Within DFT (PBEsol), Hf2TiTaN4 in P2/m (on the lattice of Hf2TiVN4) is found to have a density of states N(E) averaged over approximately EF ± 0.2 eV of 0.370 states/eV per atom.
Within SCAN, AlBAs₂ in Pmma (remark: doubtful: it includes the strain energy of another functional's geometry) is found to have an enthalpy of formation of 0.3 eV/atom.
MoSSe in P6₃mc (uniaxial [11̄00] strain of -0.8%) was studied in HSE06@PBE, where its calculated energy band gap equals 1.1 eV. Measurements on MoSSe (Janus 1H monolayer, P3m1) find an optical gap of 1.75 eV (monolayer, 77 K, photoluminescence).
Within DFT (PBEsol), ZnPbSe₂ in R3m is found to have a density ρ of 6.158 g/cm3, a mean distance to the closest neighbouring atom of 2.560 Å, an a of 4.057 Å, a unit-cell edge length c of 24.43 Å and an average distance from the Se site to its first coordination shell of 2.615 Å.